Task: estimate the RPBE result for orthorhombic chromium(III) oxychloride (CrOCl) [Pmmn] (remark: it relaxed far from the starting structure).
Answer: net moment 1.0 μB/atom

Task: estimate the LC-ωPBE result for antifluorite potassium selenide [Fm3̄m] (at the r2SCAN+rVV10 geometry).
Answer: calculated least direct gap 7.83 eV

Task: estimate the PBE0 result for NaMnF3 [Pnma].
Answer: energy of formation -2.9 eV/atom

In the lab, CaFe4Sb12 (Im-3) shows a = 9.156 Å (powder X-ray diffraction).
Task: estimate the HSE06+D3 result for CaFe₄Sb₁₂ skutterudite.
Answer: lattice constant a 9.053 Å

In experiments on MgB2 (P6/mmm), a = 3.088, c = 3.521 Å (X-ray diffraction).
Q: What does DFT-PBEsol give for AlB2-type MgB2 [P6/mmm]?
A: The lattice constant a is 3.063 Å and the lattice constant c is 3.499 Å.

Q: What does PBE+D3 give for tetragonal LaCoGe₃ [I4mm]?
A: The energy of formation is -0.7 eV/atom.

Experimentally, YbP (Fm-3m) has a volume of 21.39 Å³/atom (diffraction).
Task: estimate the DFT-HSE06 result for NaCl-type ytterbium phosphide.
Answer: volume 22 Å³/atom

As measured, ScRh3 (Pm-3m) has a formation enthalpy of -207 kJ/mol (give or take 0.015, by direct synthesis calorimetry).
Task: estimate the HSEsol result for ScRh3 [Pm-3m].
Answer: energy of formation -0.8 eV/atom

Task: estimate the r²SCAN+D4 result for chalcopyrite copper gallium sulfide [I4̄2d].
Answer: highest phonon at Γ with LO-TO splitting 396 cm⁻¹

Experimentally, FePt3 (Pm-3m) has a formation enthalpy of -82.6 kJ/mol (give or take 0.024).
Q: What does r²SCAN+rVV10 give for L12 FePt₃?
A: The energy of formation is -0.3 eV/atom.

Task: estimate the DFT-r2SCAN result for skutterudite CeFe₄P₁₂.
Answer: volume 14 Å³/atom

Experimentally, TaN (P6/mmm) has a volume of 11.31 Å³/atom (diffraction).
Task: estimate the SCAN result for δ-tantalum nitride.
Answer: volume 10 Å³/atom

Experiment gives NaFeO2 (Pna21) a = 5.672, b = 7.136, c = 5.377 Å (diffraction, on the paper's own axes).
Task: estimate the revTPSS result for orthorhombic sodium ferrite (NaFeO₂) [Pna2₁].
Answer: lattice constant a 5.694 Å, lattice constant b 7.083 Å and lattice constant c 5.413 Å

Task: estimate the revPBE result for monoclinic Tl₂BiP₂S₇ [C2/c] (remark: it relaxed far from the starting structure).
Answer: energy of formation -0.4 eV/atom

When CdO (Fm-3m) is measured, the static permittivity is 22.
Q: What does r²SCAN+D3 give for monteponite (cadmium oxide)?
A: The static permittivity is 17.

Experiment gives NbF5 (C2/m) a volume of 14.72 Å³/atom (diffraction).
Task: estimate the MS2 result for monoclinic niobium pentafluoride (NbF₅) [C2/m].
Answer: volume 16 Å³/atom

Task: estimate the revTPSS result for β-sodium disulfide.
Answer: calculated band gap 1.5 eV

Q: What does HSEsol give for delafossite copper indium oxide (remark: the highest of several in any direction)?
A: The LO phonon at Γ is 744 cm⁻¹.

As measured, Pd3P2S8 (P-3m1) has a = 6.836, c = 7.239 Å (trigonal, single crystal).
Task: estimate the DFT-PBEsol result for Pd3P2S8 [P-3m1].
Answer: lattice constant a 6.940 Å and lattice constant c 7.264 Å

Measurements on Tl4CdI6 (P4/mnc) find a = 9.229, c = 9.605 Å (293 K, diffraction).
Q: What does DFT (LDA) give for Tl4CdI6 [P4/mnc]?
A: The lattice constant a is 8.799 Å and the lattice constant c is 9.448 Å.

Q: What does BEEF-vdW give for La5Ge3 [P63/mcm]?
A: The net moment is 0.0 μB/atom.

Q: What does PBE+D3 give for alpha-manganese molybdate [C2/m] (remark: D3 may have made this false)?
A: The spin moment of Mn is 3.90 μB.

Q: What does r²SCAN+U give for copper aluminate spinel (remark: in its own antiferromagnetic order)?
A: The net moment is 0.0 μB/atom.

Q: What does DFT-PBEsol give for Sr3Cr2O8 [R-3m]?
A: The energy of formation is -2.6 eV/atom.